{"formula": "wurtzite boron nitride", "case": "P = 2.5 GPa", "xc": "DFT-r2SCAN", "calculated smallest direct gap [eV]": 8.988, "experimental value": "BN (hexagonal (layered), P63/mmc): smallest direct gap = 6.42 eV (film, 300 K, photocurrent excitation spectroscopy)"}